RbLiGa2S4 in I-4 | PBE0 | calculated band gap: 4.26 eV
MgAg2SiTe4 in I-42m, -3% equibiaxial strain in (100), other strain components zero | HSE06 hybrid DFT | calculated band gap: 1.52 eV
InSiS3 in P-31m | DD-r²SCANH | calculated band gap: 2.72 eV
nickel stannate (NiSnO3) in R-3 | HSE06 hybrid DFT | calculated band gap: 3.37 eV
LuSbO4 in C2/c | revPBE0+SOC | calculated band gap: 4.80 eV
Al4N3P in P3m1, under 6 GPa | HSE06 hybrid DFT | calculated band gap: 0.00 eV
wurtzite zinc oxide in P6_3mc, -1.2% equibiaxial strain in (10-10) | DD-r²SCANH | calculated band gap: 3.34 eV [experimental value: unstrained ZnO (P63mc): band gap = 3.24 eV (powder, diffuse reflectance)]
LaScN2 in R3m | HSE06 hybrid DFT | calculated band gap: 0.58 eV
Ga2B2NAs3 in Cm | GGA-PBEsol | calculated band gap: 0.00 eV
InSbS3 in Cmc2_1, +1.2% uniaxial deformation along [010] | PBE0 | calculated band gap: 1.77 eV
TlPS2Se2 in P1, lattice parameters set to InPS2Se2 values | B1WC | calculated band gap: 2.01 eV
BSi2P in I-42d | r²SCAN+rVV10 | calculated band gap: 0.53 eV